Computed values

compound	symmetry	system	theory	remark	highest optical phonon frequency at Γ [cm⁻¹]	experiment
Al₃Bi₃Cd₃S₂Se	Cm	using the Cd₃Ga₃Bi₃SeS₂ cell parameters	r²SCAN	without LO-TO splitting	394	-
CdH₆RuSr	Cm	-	PET-OMAD-S+D3(BJ) (machine-learned potential)	without LO-TO splitting	1880	-
Cd₂Hg₃STe₄	Cm	-1.6% uniaxial deformation along [010]	r²SCAN	without LO-TO splitting	255	-
nitrogen (N)	C2/c	-	rVV10	without LO-TO splitting	2317	N2 (Pa-3): highest zone-centre phonon 2328 cm⁻¹ (Raman)
MgNZr₃	Pmmm	-	LDA	without LO-TO splitting	596	-
Al₃CuNi₄	P4/mmm	-	PBEsol	without LO-TO splitting	354	-
AsBa₄ITe₂	I4/mmm	using the Ba₄SbTe₂I cell parameters	r²SCAN	without LO-TO splitting	148	-
AgHg2AlTe4	I-42m	-	r²SCAN	without LO-TO splitting	295	-
GaMg₂Si	Amm2	uniaxial strain ∥ [100]: -2.25%, transverse dimensions constant	HSE06	without LO-TO splitting	353	-
AgCuGa2O4	P-6m2	-1.2% biaxial strain in the (0001) plane	PBEsol	without LO-TO splitting	730	-
BaINaO₆Sr	R3	-	r²SCAN	without LO-TO splitting	675	-
AsCuZn	P6₃mc	under biaxial strain of +2.4% in the (112̄0) plane	HSE06	without LO-TO splitting	220	-